Calculated properties

- Ge<sub>6</sub>Si<sub>3</sub>C in Cm, tin replacing germanium (Sn<sub>Ge</sub>) (site 3 of 6), sublattice concentration 1/18: r2SCAN DOS within ~0.4 eV of E<sub>F</sub> 0.058 states/eV per atom
- Mg<sub>3</sub>ZnLa<sub>4</sub>Sn<sub>4</sub> in C2/m: r2SCAN DOS within ~0.4 eV of E<sub>F</sub> 0.449 states/eV per atom, G<sub>H</sub> 34.18 GPa, E<sub>VRH</sub> 84.56 GPa, ΔE<sub>mix</sub> vs. I4/mmm MgLaSn and I4/mmm ZnLaSn 3.639 meV/atom, ν<sub>H</sub> 0.237, polycrystalline longitudinal sound velocity 4.170 km/s
- MgSc<sub>3</sub>Au<sub>2</sub> in P4/mmm, neutral antisite magnesium on the scandium sublattice (Mg<sub>Sc</sub>) (14-fold site), 54-atom simulation cell: r2SCAN DOS within ~0.4 eV of E<sub>F</sub> 0.761 states/eV per atom
- D022 NbPd<sub>3</sub> in I4/mmm, zinc replacing niobium (Zn<sub>Nb</sub>), sublattice concentration 1/9: HSE12s DOS within ~0.4 eV of E<sub>F</sub> 0.355 states/eV per atom
- ScCu<sub>4</sub>Al in F-43m, tin replacing aluminum (Sn<sub>Al</sub>), sublattice concentration 1/4: r2SCAN+D3(BJ)-ATM DOS within ~0.4 eV of E<sub>F</sub> 0.253 states/eV per atom
- Fe<sub>13</sub>Ge<sub>3</sub> in Pm-3m, beryllium replacing iron (Be<sub>Fe</sub>) (site 1 of 4), sublattice concentration 1/26: LDA DOS within ~0.4 eV of E<sub>F</sub> 1.025 states/eV per atom, spin polarization P close to the Fermi level -22.84 %, net spin magnetic moment per cell 49.9 μ_B, maximum local spin moment 2.477 μ_B
- Cd<sub>4</sub>SSe<sub>3</sub> in C2/m, neutral interstitial hydrogen (H<sub>i</sub>), 32-atom simulation cell: r2SCAN DOS within ~0.4 eV of E<sub>F</sub> 0.070 states/eV per atom
- AlB2-type molybdenum diboride, zinc replacing molybdenum (Zn<sub>Mo</sub>), sublattice concentration 1/8: r2SCAN DOS within ~0.4 eV of E<sub>F</sub> 0.418 states/eV per atom
- MoWSe<sub>6</sub> in Amm2: rVV10 DOS within ~0.4 eV of E<sub>F</sub> 0.575 states/eV per atom, G<sub>H</sub> 20.83 GPa, E<sub>VRH</sub> 52.15 GPa, Γ-point frequency of the computational cell's topmost phonon branch 333.7 1/cm, ΔE<sub>mix</sub> vs. Cmcm MoSe<sub>3</sub> and Cmcm WSe<sub>3</sub> 1.480 meV/atom, ν<sub>H</sub> 0.252
- MnFe<sub>5</sub>Pd<sub>3</sub>Ni<sub>3</sub> in Cm: PBEsol DOS within ~0.4 eV of E<sub>F</sub> 0.825 states/eV per atom, spin polarization P close to the Fermi level -29.42 %, maximum local spin moment 3.463 μ_B
- D03 triiron silicide: optPBE-vdW DOS within ~0.4 eV of E<sub>F</sub> 0.912 states/eV per atom, spin polarization P close to the Fermi level 7.43 %, maximum local spin moment 2.503 μ_B [measured: ordered moment = 2.4 μB (for Fe)]
- Mo<sub>2</sub>VSnS<sub>8</sub> in P3m1: rVV10 DOS within ~0.4 eV of E<sub>F</sub> 0.204 states/eV per atom, spin polarization P close to the Fermi level -25.27 %, maximum local spin moment 0.803 μ_B